DFT results

With MACE-MPA-0 (machine-learned potential), we obtain for AlScBi2O6 (R3) an elastic constant C44 of 40.26 GPa, a Poisson's ratio (Hill average) of 0.271, a longitudinal speed of sound in a polycrystal of 4.630 km/s, a transverse speed of sound in a polycrystal of 2.595 km/s and an elastic Debye temperature of 366.3 K.

With SevenNet-l3i5 (machine-learned potential), we obtain for SnHgGeO (R3m) an elastic constant C44 of 13.48 GPa, a Poisson's ratio (Hill average) of 0.380, a longitudinal speed of sound in a polycrystal of 2.905 km/s, a transverse speed of sound in a polycrystal of 1.280 km/s and an elastic Debye temperature of 147.9 K.

Calculations on Mo3Nb3C2N4 (P-3m1) with PET-MAD-S 1.6 (machine-learned potential) yield an elastic constant C44 of 217.8 GPa, a Poisson's ratio (Hill average) of 0.260, a longitudinal speed of sound in a polycrystal of 7.672 km/s, a transverse speed of sound in a polycrystal of 4.372 km/s and an elastic Debye temperature of 656.3 K.

With SevenNet-l3i5 (machine-learned potential), we obtain for ZnCr4GeC2 (P-6m2) an elastic constant C44 of 38.22 GPa.

With LDA, we obtain for MgGeO3 ilmenite an elastic constant C44 of 91.36 GPa, a Poisson's ratio (Hill average) of 0.256, a longitudinal speed of sound in a polycrystal of 8.047 km/s, a transverse speed of sound in a polycrystal of 4.612 km/s and an elastic Debye temperature of 719.4 K. In the lab, it shows a longitudinal speed of sound of 7.97 km/s (ilmenite structure, polycrystal) and a transverse speed of sound of 4.21 km/s (ilmenite structure, polycrystal).

Calculations on Cu5MgO6 (P3m1) with MACE-MPA-0 (machine-learned potential) yield an elastic constant C44 of 17.97 GPa, a Poisson's ratio (Hill average) of 0.430, a longitudinal speed of sound in a polycrystal of 5.445 km/s, a transverse speed of sound in a polycrystal of 1.904 km/s and an elastic Debye temperature of 283.8 K.

Calculations on Mg2SnSiN4 (I-4) with PET-OMat-S+D3(BJ) (machine-learned potential) yield an elastic constant C44 of 120.5 GPa.

Calculations on Ru2PbSrO6 (P4/mmm) with SevenNet-0 (machine-learned potential) yield an elastic constant C44 of 50.76 GPa, a Poisson's ratio (Hill average) of 0.384, a longitudinal speed of sound in a polycrystal of 5.183 km/s, a transverse speed of sound in a polycrystal of 2.253 km/s and an elastic Debye temperature of 324.6 K.

With PET-MAD-S 1.6+D3(BJ) (machine-learned potential), we obtain for ZnCdAsI (P3m1) an elastic constant C44 of 8.49 GPa and a Poisson's ratio (Hill average) of 0.292.

With PET-OMat-S (machine-learned potential), we obtain for SnMgN2 (P3m1) an elastic constant C44 of 49.82 GPa, a Poisson's ratio (Hill average) of 0.274, a longitudinal speed of sound in a polycrystal of 6.221 km/s, a transverse speed of sound in a polycrystal of 3.472 km/s and an elastic Debye temperature of 472.4 K.

Calculations on Ba2SbTaO6 (P4/mmm) with PET-OMat-S (machine-learned potential) yield an elastic constant C44 of 47.73 GPa, a Poisson's ratio (Hill average) of 0.281, a longitudinal speed of sound in a polycrystal of 5.280 km/s, a transverse speed of sound in a polycrystal of 2.916 km/s and an elastic Debye temperature of 387.5 K.

Calculations on Al2PAs (R3m) with PET-MAD-S 1.6 (machine-learned potential) yield an elastic constant C44 of 38.01 GPa.

With MACE-MPA-0 (machine-learned potential), we obtain for NaK3Cs2O2Te (P-4m2) an elastic constant C44 of 5.57 GPa, a Poisson's ratio (Hill average) of 0.309, a longitudinal speed of sound in a polycrystal of 3.078 km/s, a transverse speed of sound in a polycrystal of 1.618 km/s and an elastic Debye temperature of 163.0 K.

Calculations on 2H-ScCuO2 (P63/mmc) with MACE-MPA-0 (machine-learned potential) yield an elastic constant C44 of 15.00 GPa, a Poisson's ratio (Hill average) of 0.366, a longitudinal speed of sound in a polycrystal of 6.583 km/s, a transverse speed of sound in a polycrystal of 3.023 km/s and an elastic Debye temperature of 430.6 K.

Calculations on bcc Li with PBEsol yield an elastic constant C44 of 10.84 GPa and a Poisson's ratio (Hill average) of 0.356. In experiments on Li (Im-3m), the C44 is 8.89 GPa (bcc, single crystal, 298 K, adiabatic) and the Poisson's ratio is 0.36 (bcc).

Calculations on AlGaIn6N8 (P3m1) with PET-OMat-S (machine-learned potential) yield an elastic constant C44 of 57.84 GPa.

Calculations on B2 RuAl (Pm-3m) with PBE yield an elastic constant C44 of 125.4 GPa, a Poisson's ratio (Hill average) of 0.275, a longitudinal speed of sound in a polycrystal of 6.659 km/s, a transverse speed of sound in a polycrystal of 3.708 km/s and an elastic Debye temperature of 515.6 K. In experiments on it, the Poisson's ratio is 0.28 (polycrystal, experimental column of Table 8).

Calculations on NbMnAs2 (P-3m1) with PET-OMat-S (machine-learned potential) yield an elastic constant C44 of 133.1 GPa, a Poisson's ratio (Hill average) of 0.216, a longitudinal speed of sound in a polycrystal of 5.198 km/s, a transverse speed of sound in a polycrystal of 3.128 km/s and an elastic Debye temperature of 400.7 K.

Calculations on As (Pm-3m) with PBE yield an elastic constant C44 of 24.21 GPa, a Poisson's ratio (Hill average) of 0.289, a longitudinal speed of sound in a polycrystal of 4.665 km/s, a transverse speed of sound in a polycrystal of 2.543 km/s and an elastic Debye temperature of 309.0 K. As measured, As (rhombohedral, R-3m) has a Debye temperature of 285 K.

Calculations on NbCrN2 (R-3m) with SevenNet-l3i5 (machine-learned potential) yield an elastic constant C44 of 74.51 GPa, a Poisson's ratio (Hill average) of 0.401, a longitudinal speed of sound in a polycrystal of 6.238 km/s, a transverse speed of sound in a polycrystal of 2.533 km/s and an elastic Debye temperature of 400.6 K.

With SevenNet-l3i5 (machine-learned potential), we obtain for ScCsF4 (I-4m2) (keeping the CsGaF4 lattice) an elastic constant C44 of 6.72 GPa, a Poisson's ratio (Hill average) of 0.324, a longitudinal speed of sound in a polycrystal of 2.708 km/s, a transverse speed of sound in a polycrystal of 1.383 km/s and an elastic Debye temperature of 165.4 K.

Calculations on La2Na2Si3O10 (I4/mmm) with SevenNet-l3i5+D3(BJ) (machine-learned potential) yield an elastic constant C44 of 59.34 GPa, a Poisson's ratio (Hill average) of 0.196, a longitudinal speed of sound in a polycrystal of 5.902 km/s, a transverse speed of sound in a polycrystal of 3.628 km/s and an elastic Debye temperature of 541.8 K.

Calculations on VTa4C5 (I4/mmm) with PET-OMAD-S (machine-learned potential) yield an elastic constant C44 of 121.1 GPa.

Calculations on Bi4AlIn3 (P3m1) with PBEsol (remark: doubtful) yield an elastic constant C44 of 13.38 GPa, a Poisson's ratio (Hill average) of 0.321, a longitudinal speed of sound in a polycrystal of 2.889 km/s, a transverse speed of sound in a polycrystal of 1.484 km/s and an elastic Debye temperature of 149.3 K.

With PBE, we obtain for Al2GaNAs2 (P3m1) an elastic constant C44 of 35.56 GPa, a Poisson's ratio (Hill average) of 0.327, a Vickers hardness (empirical estimate) of 4.764 GPa, a longitudinal speed of sound in a polycrystal of 5.414 km/s, a transverse speed of sound in a polycrystal of 2.745 km/s and an elastic Debye temperature of 343.3 K.

Calculations on TaZrBa2O6 (P4/mmm) with SevenNet-0 (machine-learned potential) yield an elastic constant C44 of 63.19 GPa, a Poisson's ratio (Hill average) of 0.289, a longitudinal speed of sound in a polycrystal of 5.964 km/s, a transverse speed of sound in a polycrystal of 3.246 km/s and an elastic Debye temperature of 439.1 K.

Calculations on HfMoN2 (P3m1) with MACE-MPA-0 (machine-learned potential) yield an elastic constant C44 of 126.6 GPa, a Poisson's ratio (Hill average) of 0.300, a longitudinal speed of sound in a polycrystal of 6.707 km/s, a transverse speed of sound in a polycrystal of 3.586 km/s and an elastic Debye temperature of 535.9 K.

Calculations on Ga4P2AsSb (R3m) (keeping the In4P2AsSb lattice) with GFN1-xTB (tight binding) yield an elastic constant C44 of 21.43 GPa, a Poisson's ratio (Hill average) of 0.317, a longitudinal speed of sound in a polycrystal of 3.295 km/s, a transverse speed of sound in a polycrystal of 1.704 km/s and an elastic Debye temperature of 185.7 K.

With MACE-MPA-0 (machine-learned potential), we obtain for Cu3NiRu2 (P-3m1) an elastic constant C44 of 63.05 GPa, a Poisson's ratio (Hill average) of 0.334, a longitudinal speed of sound in a polycrystal of 5.327 km/s, a transverse speed of sound in a polycrystal of 2.659 km/s and an elastic Debye temperature of 381.6 K.

With PBE+D3(BJ), we obtain for antifluorite Li2Se an elastic constant C44 of 32.22 GPa, a Poisson's ratio (Hill average) of 0.200, a longitudinal speed of sound in a polycrystal of 5.051 km/s, a transverse speed of sound in a polycrystal of 3.093 km/s and an elastic Debye temperature of 397.5 K.

Calculations on Pt (Fm-3m) with LDA yield an elastic constant C44 of 91.06 GPa, a Poisson's ratio (Hill average) of 0.388, a longitudinal speed of sound in a polycrystal of 4.328 km/s, a transverse speed of sound in a polycrystal of 1.854 km/s and an elastic Debye temperature of 254.5 K. As measured, it has a C44 of 76.5 GPa (fcc), a Poisson's ratio of 0.39 (fcc, 293 K), a longitudinal speed of sound of 3.96 km/s (polycrystal, 293 K), a transverse speed of sound of 1.67 km/s (polycrystal, 293 K) and a Debye temperature of 240 K (compiled low-temperature limit).

Calculations on fluorite-type LaH2 (Fm-3m) with r2SCAN yield an elastic constant C44 of 51.45 GPa, a Poisson's ratio (Hill average) of 0.259, a longitudinal speed of sound in a polycrystal of 4.694 km/s, a transverse speed of sound in a polycrystal of 2.678 km/s and an elastic Debye temperature of 358.1 K. In the lab, it shows a Debye temperature of 243 K.